With DFT-PBEsol, we obtain for MnCo2PdNi4 [P-4m2] a volume per atom of 11 A^3/atom. Calculations on tetragonal PdCu₆ [P4/mmm, No. 123] with DFT (r2SCAN) yield a volume per atom of 13 A^3/atom. Calculations on orthorhombic Ag₂Cu₇ [Immm, No. 71] with DFT (r2SCAN) yield a volume per atom of 13 A^3/atom. Calculations on rhombohedral BaCa₂Mg₂In₂ [R3̄m, No. 166] with r²SCAN+D4 yield a volume per atom of 33 A^3/atom. Calculations on monoclinic PdTa₂S₄Te₂ [C2/m, No. 12] with rev-vdW-DF2 yield a volume per atom of 22 A^3/atom. Calculations on GdCuO3 [Pnma] with DFT-PBEsol yield a volume per atom of 11 A^3/atom. Calculations on monoclinic WReS₂Se₂ [Cm, No. 8] with r²SCAN+D3(BJ) yield a volume per atom of 19 A^3/atom. With rMS-RPBEl, we obtain for cubic Sr₂RuH₆ [Fm3̄m, No. 225] a volume per atom of 13 A^3/atom. Experimentally, Sr2RuH6 (Fm-3m) has a volume of 12.19 Å³/atom (diffraction). With DFT (r2SCAN), we obtain for Cu4PbGeS4Se2 [Cm] a volume per atom of 21 A^3/atom. With hybrid DFT (HSE06), we obtain for orthorhombic IrAsTe [Pca2₁, No. 29] a volume per atom of 20 A^3/atom. Calculations on ScHf2NiCu2Al3 [Amm2] with DFT (r2SCAN) yield a volume per atom of 16 A^3/atom. Calculations on tetragonal Ga₂S₂Se [I4₁md, No. 109] with DFT-PBEsol yield a volume per atom of 25 A^3/atom. With GAM, we obtain for rhombohedral Al₉NiPt₅ [R3, No. 146] a volume per atom of 16 A^3/atom. With PET-MAD-S 1.6 (machine-learned potential), we obtain for YGa3As2N2 [Pmm2] a volume per atom of 18 A^3/atom. Calculations on Ga4AlBN4Bi2 [Cm] with DFT-PBEsol yield a volume per atom of 16 A^3/atom. Calculations on triclinic ordered Ba₃Al₀.₅Ga₁.₅GeSi [P1, No. 1] with DFT (r2SCAN) yield a volume per atom of 31 A^3/atom.